Simulation summary

Task: estimate the EAM (force field) result for rhombohedral WCu5 (space group R32).
Answer: V/N 13 A^3/atom

Task: estimate the r²SCAN result for monoclinic NaTlIn2Cl4 (space group P2/m).
Answer: V/N 30 A^3/atom

Task: estimate the AM05 result for Cs2S (space group Fm-3m).
Answer: V/N 45 A^3/atom
In the lab, Cs2S (Pnma) shows a volume of 39.93 Å³/atom (diffraction).

Q: What does MS-B86bl give for rhombohedral LuScSe2 (space group R-3m)?
A: The V/N is 21 A^3/atom.